Calculated properties

LDA run on Ir₆AgNi [P6̄m2] finished: magnetic moment per atom = 0.14 μ_B/atom
LDA run on MnCoPdPt [Pmm2], on the lattice of MnCoPdNi finished: magnetic moment per atom = 1.34 μ_B/atom
vdW-DF2 run on FeCo₂ [R3m], under biaxial strain of -1.5% in the (101̄0) plane finished: magnetic moment per atom = 1.82 μ_B/atom
PBE run on MgTi₂O₄ [I4/mmm] finished: magnetic moment per atom = 0.29 μ_B/atom
PBEsol run on FeAg₃ [Pm3̄m] (remark: not the ground state) finished: magnetic moment per atom = 0.75 μ_B/atom
PBE run on PtCoCuAl [P4mm], in the TiCoCuAl lattice finished: magnetic moment per atom = 0.28 μ_B/atom
mBJ run on SrFe2HfO6 [R3], +3% biaxial strain in the (0001) plane finished: magnetic moment per atom = 0.00 μ_B/atom
PBEsol0 run on Sr₂GeMnO₆ [P3̄m1], 3 GPa (remark: not the ground state) finished: magnetic moment per atom = 0.30 μ_B/atom
LDA run on B20 manganese monosilicide, under biaxial strain of -2.25% in the (001) plane finished: magnetic moment per atom = 0.24 μ_B/atom; vs observed: unstrained MnSi (cubic B20, P213): saturation moment per atom 0.2 μB (single crystal, SQUID magnetometry)
LDA run on nickel, [110], [001] shear strain component = +2.25% finished: magnetic moment per atom = 0.58 μ_B/atom; vs observed: unstrained Ni (Fm-3m): saturation moment per atom 0.616 μB
PBE+D3(BJ) run on Hf₃V₂S₂Se₈ [P3m1], +2.4% axial strain in the [11̄00] direction finished: magnetic moment per atom = 0.15 μ_B/atom
PBEsol run on Ni5Pd3 [I4/mmm], -0.5% biaxial strain in the (001) plane finished: magnetic moment per atom = 0.58 μ_B/atom
PBE run on EuAgBi [P6₃/mmc], under biaxial strain of +2% in the (0001) plane finished: magnetic moment per atom = 2.34 μ_B/atom
RPBE run on Co₃Cu₃Sn₂ [Amm2], under biaxial strain of -4.5% in the (001) plane finished: magnetic moment per atom = 0.37 μ_B/atom
PBE run on WVO₄ [Cmmm], under biaxial strain of +1% in the (010) plane finished: magnetic moment per atom = 0.37 μ_B/atom
LDA run on K₃Fe₂Cl₇ [I4/mmm] finished: magnetic moment per atom = 0.67 μ_B/atom
PBEsol run on Pd₃Co₃Si₂Ge [Pm], [001], [010] shear strain component = +4.5% finished: magnetic moment per atom = 0.22 μ_B/atom
r2SCAN run on MnVO₂S₂ [Pm], 8 GPa finished: magnetic moment per atom = 0.71 μ_B/atom
r2SCAN run on RuFe [Cmmm] finished: magnetic moment per atom = 2.01 μ_B/atom
RPBE run on tetrataenite (FeNi), biaxially strained by +2% in the (001) plane, cell otherwise fixed finished: magnetic moment per atom = 1.66 μ_B/atom; vs observed: unstrained Fe0.5Ni0.5 (alloy, Fm-3m): saturation moment per atom 1.56 μB (single crystal, 300 K, disordered, volume magnetization)
PBEsol run on EuMnCoAs2 [I-4m2], -1.2% uniaxial strain along [110] finished: magnetic moment per atom = 1.39 μ_B/atom
PBE run on RuRhCo₂ [C2/m], under biaxial strain of +2% in the (100) plane finished: magnetic moment per atom = 0.83 μ_B/atom
PBE run on K₉Fe₂Sn₂ [Cmcm] finished: magnetic moment per atom = 0.44 μ_B/atom
LDA run on Cr2OSe [P-4m2] (remark: not the ground state) finished: magnetic moment per atom = 1.41 μ_B/atom